Calculated properties

Task: estimate the r²SCAN+rVV10 result for Bi13Te12Se4Cl8 [R-3m].
Answer: volume per atom 32.7 Å³ per atom

Q: What does r²SCAN+rVV10 give for MgZnBe3Se3S2 [Cmc2_1, orthorhombic]?
A: The volume per atom is 18.5 Å³ per atom.

Task: estimate the r²SCAN+rVV10 result for ScZrBi2 [P-3m1, trigonal].
Answer: volume per atom 27.0 Å³ per atom

Q: What does r2SCAN give for K3Ga3As4O12 [I-43d]?
A: The volume per atom is 19.1 Å³ per atom.

Q: What does r2SCAN give for MnPt4 [R-3m, rhombohedral]?
A: The volume per atom is 15.0 Å³ per atom.

Task: estimate the r²SCAN+U+rVV10 result for cubic perovskite LaCuO3.
Answer: volume per atom 11.3 Å³ per atom
Experiment gives LaCuO3 (P4/mmm) a volume of 11.59 Å³/atom (diffraction).

Q: What does r²SCAN+U give for MnV2O6 [C2/c, monoclinic]?
A: The volume per atom is 14.0 Å³ per atom.
In experiments on MnV2O6 (C2/m), the volume is 11.39 Å³/atom (diffraction).

Q: What does r²SCAN+rVV10 give for chalcopyrite GaAlN2?
A: The volume per atom is 10.8 Å³ per atom.

Task: estimate the r2SCAN result for Zr4W3Mo5 [P-6m2, hexagonal].
Answer: volume per atom 18.4 Å³ per atom

Task: estimate the r²SCAN+rVV10 result for AlGeAsO6 [P4_2nm, tetragonal].
Answer: volume per atom 9.0 Å³ per atom

Task: estimate the rev-vdW-DF2 result for CsPdBi [P21/m].
Answer: volume per atom 35.4 Å³ per atom

Q: What does r²SCANh give for Cu5InSi2Se8 [P1, triclinic]?
A: The volume per atom is 21.7 Å³ per atom.